Simulation summary

Task: estimate the DFT-PBEsol result for L11 CuNi.
Answer: crystallographic density D_x 9.421 g/cm³, ⟨d_NN⟩ 2.474 Å, cell length a 2.474 Å, length of lattice vector c 12.20 Å and average Cu-site bond length (12 nearest neighbors) 2.479 Å

Task: estimate the PET-OMAD-S (machine-learned potential) result for WMoRu6 (P-6m2, hexagonal) (-2% strain applied along the [0001] axis).
Answer: strain energy E_s 8.334 meV/atom and uniaxial tensile stress (negative in compression) -9.694 GPa

Q: What does DFT-PBEsol give for TiTaRu2 (P4/mmm, tetragonal) (remark: without LO-TO splitting)?
A: The highest-frequency Γ mode without LO–TO splitting is 279 1/cm.

Task: estimate the DFT-PBE result for HgZn2Sn3P6 (P-4m2, tetragonal) (-3% biaxial strain parallel to (001)).
Answer: cell length a 3.963 Å, length of lattice vector c 17.92 Å, crystallographic density D_x 5.152 g/cm³, ⟨d_NN⟩ 2.455 Å, shortest center-to-vertex distance in the Sn coordination polyhedron 2.524 Å and maximum distance from Sn to its first-shell neighbors 2.534 Å

Task: estimate the PET-OMat-S+D3(BJ) (machine-learned potential) result for TiSiC2 (P63mc).
Answer: bulk modulus K 185 GPa

Q: What does MACE-MPA-0 (machine-learned potential) give for GeHf3O8 (P3, trigonal)?
A: The atomic volume is 27 A^3/atom.

In the lab, unstrained SiO2 (P42/mnm) shows an optical gap of 8.75 eV (single crystal, 290 K, optical absorption threshold).
Task: estimate the revPBE+D3 result for SiO2 (Ima2, orthorhombic) (+1.5% (001) biaxial strain, out-of-plane dimension fixed) (remark: doubtful: it relaxed to a cell whose proportions differ from the given one's by over 8%).
Answer: theoretical smallest valence-to-conduction band gap at the same k-point 6.426 eV

Task: estimate the MACE-MPA-0 (machine-learned potential) result for Sr2HfSnO6 (C2/m) (at 4.5 GPa).
Answer: atomic volume 13 A^3/atom

Q: What does DFT-PBEsol give for Cu2CdSnO4 (P-3m1, trigonal) (+2.4% shear deformation between [1-100] and [11-20])?
A: The total magnetic moment per atom is 0.1 μB per atom.

Task: estimate the DFT-PBEsol result for Pb3ZrTi2O9 (Cmmm, orthorhombic) (external pressure of 8 GPa).
Answer: harmonic average of the effective mass of holes over crystal directions 0.428 m_e

As measured, unstrained MoGe2 (Pnma) has a volume of 15.65 Å³/atom (diffraction).
Q: What does SevenNet-0 (machine-learned potential) give for MoGe2 (Pnma, orthorhombic) (-3% biaxial strain parallel to (001))?
A: The atomic volume is 16 A^3/atom.

Task: estimate the PBE+SOC result for TlBi2 (P6/mmm, hexagonal) (remark: doubtful).
Answer: ⟨v_F⟩ 9.169 10⁵ m/s

Q: What does PET-OMAD-S (machine-learned potential) give for ThCr2Si2-type LaPd2As2 (+2% (001) biaxial strain, out-of-plane dimension fixed) (remark: without LO-TO splitting)?
A: The highest-frequency Γ mode without LO–TO splitting is 225 1/cm.

Q: What does DFT-PBEsol give for cubic perovskite RbNbO3?
A: The crystallographic density D_x is 5.761 g/cm³, the ⟨d_NN⟩ is 2.180 Å, the cell length a is 4.026 Å and the average Rb-site bond length (12 nearest neighbors) is 2.847 Å.

Task: estimate the DFT-PBEsol result for NiV2 (Fm-3m).
Answer: lowest q = 0 optical phonon frequency ν_opt (minus sign if imaginary) 227.6 1/cm

Q: What does LAK give for a two-dimensional (2D) nanosheet of MnBiSbTe4?
A: The total magnetic moment per atom is 0.7 μB per atom.

Task: estimate the PET-OMat-S (machine-learned potential) result for WMoAsP (Pmm2, orthorhombic) (+4.5% strain applied along the [010] axis).
Answer: strain energy E_s 24.62 meV/atom and uniaxial tensile stress (negative in compression) 10.74 GPa

Q: What does DFT-PBE give for Zr4Ti2NbN7 (R-3m) (-1% biaxial strain in the (0001) plane)?
A: The atomic volume is 11 A^3/atom.

Q: What does PET-OMat-S (machine-learned potential) give for FeCoB2 (Pmn21, orthorhombic) (-0.75% biaxial strain parallel to (001))?
A: The strain energy E_s is 1.328 meV/atom and the average in-plane stress (tensile positive) is -3.642 GPa.

Q: What does DFT-PBE give for Zn4SiGe3N8 (P1, triclinic) (+2.4% strain along [010], no Poisson relaxation)?
A: The electron band mass is 0.20 m_e.

Q: What does DFT-r2SCAN give for Li3La (Fm-3m, cubic)?
A: The cell length a is 7.516 Å, the crystallographic density D_x is 2.498 g/cm³, the ⟨d_NN⟩ is 3.255 Å and the minimum distance from La to any other atom is 3.255 Å.

Task: estimate the DFT-PBEsol result for CsTlTiF6 (P3m1, trigonal) (-3% strain along [11-20], no Poisson relaxation).
Answer: ⟨d_NN⟩ 2.114 Å, shortest center-to-vertex distance in the Tl coordination polyhedron 2.867 Å and maximum distance from Tl to its first-shell neighbors 3.056 Å

Q: What does GFN1-xTB (tight binding) give for W3MoSe8 (P-6m2, hexagonal)?
A: The harmonic average of the effective mass of holes over crystal directions is 0.798 m_e.

Q: What does DFT-PBE give for a sheet of PbF2?
A: The ⟨d_NN⟩ is 2.504 Å, the height difference Δz between the highest and lowest atoms is 1.987 Å, the cell length a is 3.982 Å and the average F-site bond length (3 nearest neighbors) is 2.504 Å.